DFT results

CsCdAuS$_2$ (Cmme, orthorhombic) by B3LYP => cell volume per atom 32.0 Å^3/atom [measured: volume = 27.93 Å³/atom (diffraction)]
PbCu$_2$O$_2$ (C2/c, monoclinic) by BLYP => ΔH$_f$ -0.82 eV atom⁻¹
MoBr3 (Pmmn) by B3LYP (remark: it relaxed far from the starting structure; in its own antiferromagnetic order) => net spin moment 0.00 μ_B/atom
scheelite hafnium germanate by r2SCANh => length of lattice vector a 4.844 Å, cell parameter along the c axis 10.491 Å [measured: a = 4.862, c = 10.497 Å]
terbium orthophosphate (TbPO$_4$) (I4$_1$/amd, tetragonal) by BLYP => ΔH$_f$ -3.06 eV atom⁻¹ [measured: formation enthalpy = -1969 kJ/mol (powder, 298.15 K, oxide-melt solution calorimetry)]
Bi12GeO20 (I23) by PBE+D3 (remark: of the electrons alone, at long wavelengths) => refr. index 2.52, optical birefringence 0.000 [measured: refractive index = 2.548 (single crystal, at 632.8 nm)]
orthorhombic lanthanum scandate, on the r2SCAN structure by DFT-HSE06 => calculated direct band gap 5.85 eV [measured: band gap = 6.0 eV (onset of optical conductivity)]
sodium trititanate (Na$_2$Ti$_3$O$_7$) (P2$_1$/m, monoclinic) by DFT-HSE06 => calculated VBM–CBM gap 4.88 eV [measured: optical gap = 3.7 eV (pristine, undoped, UV-vis diffuse reflectance)]